Q: What does rev-vdW-DF2 give for the (010) surface of TaNb2N3 (Amm2) (7.4 Å film)?
A: The WF is 4.51 eV.

Task: estimate the GGA-PBEsol result for the (11-20) surface of hexagonal Ce$_2$NiSi$_3$ (P-6m2, hexagonal) (6.0 Å film).
Answer: WF 3.72 eV

Task: estimate the GGA-PBE result for the (110) surface of tetragonal Ta$_3$Mo$_3$N$_4$ (P4mm, tetragonal) (4.3 Å film).
Answer: WF 3.50 eV

Task: estimate the PW91 result for the (111) surface of L12 PtNi3 (Pm-3m) (10.6 Å film).
Answer: WF 4.95 eV

Task: estimate the r²SCAN result for a sheet of W2SnMoS6Se2 (remark: doubtful).
Answer: WF 5.71 eV

Q: What does GGA-PBE give for the (10-10) surface of L11 NiCu (R-3m, rhombohedral) (5.7 Å film)?
A: The WF is 4.79 eV.

Q: What does GGA-PBEsol give for the (110) surface of cubic BeAlB (F-43m, cubic) (7.0 Å film)?
A: The WF is 4.52 eV.

Task: estimate the GGA-PBEsol result for the (010) surface of monoclinic IrPtGeSi (P2$_1$/m, monoclinic) (7.2 Å film).
Answer: WF 4.85 eV

Task: estimate the HSE result for a (001) film of LaSb (about 13 Å thick, with Lu for the outermost La).
Answer: WF 4.58 eV

Q: What does GGA-PBEsol give for the (001) surface of monoclinic AgAl$_3$ (C2/m, monoclinic) (9.6 Å film)?
A: The WF is 4.15 eV.

Q: What does r²SCAN give for the (100) surface of NiFe (C2/m) (8.3 Å film)?
A: The WF is 4.86 eV.

Q: What does GGA-PBE give for the (100) surface of NbGa3 (I4/mmm) (7.7 Å film)?
A: The WF is 4.39 eV.

Task: estimate the GGA-PBE result for the (100) surface of orthorhombic MnCoB$_2$ (Pmn2$_1$, orthorhombic) (6.0 Å film).
Answer: WF 4.88 eV

Task: estimate the LDA result for the (11-20) surface of HfZrN2 (P-6m2) (9.4 Å film).
Answer: WF 4.04 eV

Task: estimate the GGA-PBE result for the (001) surface of cubic ReSTe (F-43m, cubic) (5.0 Å film).
Answer: WF 4.73 eV

Task: estimate the r²SCAN result for the (001) surface of tetragonal Pd$_4$Se (P-42$_1$c, tetragonal) (5.6 Å film).
Answer: WF 5.02 eV

Q: What does r²SCAN give for the (001) surface of Au (Fm-3m) (6.2 Å film)?
A: The WF is 5.13 eV.
Experimentally, it has a work function of 5.47 eV (fcc, single crystal, (001) face).

Task: estimate the PBE+D3(BJ) result for a two-dimensional (2D) nanosheet of orthorhombic ordered W$_{0.5}$Mo$_{0.5}$Te$_2$ (Pmn2$_1$, orthorhombic) (4 layers).
Answer: WF 4.39 eV

Task: estimate the WC result for the (111) surface of Pd (17.9 Å film).
Answer: WF 5.38 eV
Measurements on it find a work function of 5.67 eV ((111) face, from a review of measurements).

Q: What does LDA give for the (110) surface of tetragonal HfNbC$_2$ (P4/mmm, tetragonal) (6.9 Å film)?
A: The WF is 3.70 eV.

Task: estimate the GGA-PBEsol result for the (010) surface of monoclinic ordered Zr$_{0.5}$Hf$_{0.5}$Si (P2$_1$/m, monoclinic) (3.8 Å film).
Answer: WF 3.98 eV

Q: What does rSCAN give for the (010) surface of monoclinic ordered Sn$_{0.5}$Ge$_{0.25}$Si$_{0.25}$ (Cm, monoclinic) (11.0 Å film)?
A: The WF is 4.21 eV.

Task: estimate the GGA-PBEsol result for a Si-for-Ga substitution (SiGa) (site 2 of 3) in a sheet of GaTe (5.56% Si).
Answer: WF 3.78 eV

Q: What does GGA-PBEsol give for the (11-20) surface of trigonal ZrSiC$_2$ (P3m1, trigonal) (4.9 Å film)?
A: The WF is 3.53 eV.